Calculated properties

r²SCAN0 predicts that ytterbium arsenide (YbAs) in Fm-3m has a spin moment per Yb atom of 0.45 μ_B. As measured, it has an ordered moment of 0.82 μB (for Yb).
rVV10 predicts that KYbSiS4 in P21 has a spin moment per Yb atom of 0.59 μ_B.
r²SCAN+rVV10 predicts that ytterbium phosphide (YbP) in Fm-3m has a spin moment per Yb atom of 0.54 μ_B. Experimentally, it has an ordered moment of 0.79 μB (for Yb).
PBE0 predicts that NaP2S6Yb in P-1 has a spin moment per Yb atom of 0.98 μ_B.
rev-vdW-DF2 predicts that NaS2Yb in R-3m has a spin moment per Yb atom of 0.49 μ_B.
DFT-PBEsol gives ytterbium phosphate (YbPO4) in I4_1/amd a spin moment per Yb atom of 0.82 μ_B.
AM05 gives ytterbium titanate (Yb2Ti2O7) in Fd-3m a spin moment per Yb atom of 0.76 μ_B. In experiments on Yb2Ti2O7 (Fd-3m), the ordered moment is 0.87 μB (for Yb, neutron powder diffraction).
vdW-DF-cx predicts that zircon-type ytterbium orthovanadate has a spin moment per Yb atom of 0.82 μ_B.
r²SCAN+D3 predicts that Fe2O4Yb in R-3m has a spin moment per Yb atom of 0.74 μ_B, a spin moment per Fe atom of 3.55 μ_B and a spin moment per O atom of 0.14 μ_B.
AM05 predicts that AgGeYb in P-62m has a spin moment per Yb atom of 0.00 μ_B. Experiment gives it an ordered moment of 1.62 μB (for Yb, neutron diffraction).
BLYP predicts that K6P5S20Yb3 in C2/c has a spin moment per Yb atom of 0.55 μ_B.
HSEsol predicts that LiYbW2O8 in P2/c has a spin moment per Yb atom of 0.98 μ_B.